GeSe (Cmcm) by rev-vdW-DF2 → volume 23 Å³/atom; vs observed: GeSe (Pnma): volume 22.91 Å³/atom (diffraction)
YTaNb2O6 (C222_1) by r2SCAN → volume 13 Å³/atom
Li3Ni7TiO11 (P1) by r2SCAN → volume 9 Å³/atom
NiAs-type NiSe by r2SCAN → volume 16 Å³/atom; vs observed: volume 15.51 Å³/atom (diffraction)
K2MgGa3F12 (Pn-3m) by r2SCAN → volume 14 Å³/atom
Ba2CuWO6 (Cmc2_1) by r2SCAN+U → volume 14 Å³/atom; vs observed: Ba2CuWO6 (I4/m): volume 13.37 Å³/atom (diffraction)
Cu2MgMn3O8 (R-3m) by r2SCAN+U → volume 10 Å³/atom
Th6Mn23-type Hf6Co23 by r2SCAN → volume 13 Å³/atom
Mg4CrS5 (Cc) by r2SCAN → volume 17 Å³/atom
PbYMn2Te8 (Pmma) by r2SCAN+rVV10 → volume 32 Å³/atom
Ti3Mo4C7 (R-3m) by r2SCAN → volume 10 Å³/atom
ordered Hg0.5Zn0.5Se (Pna2_1) by HSE06+D3 → volume 25 Å³/atom
Sr3TiSb (P4/nmm) by r2SCAN → volume 40 Å³/atom
K4CuIn5Se10 (C2) by r2SCAN+rVV10 → volume 28 Å³/atom
Ti2TaGaH (P4/mmm) by r2SCAN → volume 13 Å³/atom
Sc2CuGa8 (P4/mmm) by r2SCAN → volume 17 Å³/atom
Y2NH2 (P-3m1) by r2SCAN+D4 → volume 13 Å³/atom
AgThNTe (P4/nmm) by r2SCAN → volume 22 Å³/atom
AgBS2 (I-42d) by r2SCAN+rVV10 → volume 16 Å³/atom
KScO2 (R-3m) by r2SCAN → volume 14 Å³/atom
GeTe2Se2S6O18F6 (P-1) by HSE06+D3 → volume 17 Å³/atom
MgTaV2O6 (P1) by r2SCAN+U → volume 11 Å³/atom
NaAgIn2Se4 (R3m) by r2SCAN+rVV10 → volume 24 Å³/atom
Sr3LaAgMn2O9 (Cc) by r2SCAN+U → volume 13 Å³/atom
Li6Mg7Ni12Ta2O27 (P-3m1) by r2SCAN+U → volume 9 Å³/atom
Ti3C2Cl (P-3m1) by PBEsol → volume 12 Å³/atom
PaGeTe (I4/mmm) by r2SCAN+rVV10 → volume 25 Å³/atom
tetragonal chalcocite (Cu2S) by r2SCAN → volume 15 Å³/atom; vs observed: volume 15.02 Å³/atom (diffraction)
Rh6Sn5Bi (P2_1/m) by r2SCAN → volume 19 Å³/atom
BaCaTaN3 (Cc) by r2SCANh → volume 19 Å³/atom
Sr3W2O3N4 (Fmm2) by rev-vdW-DF2 → volume 14 Å³/atom
HfNbP (Pnma) by r2SCAN → volume 17 Å³/atom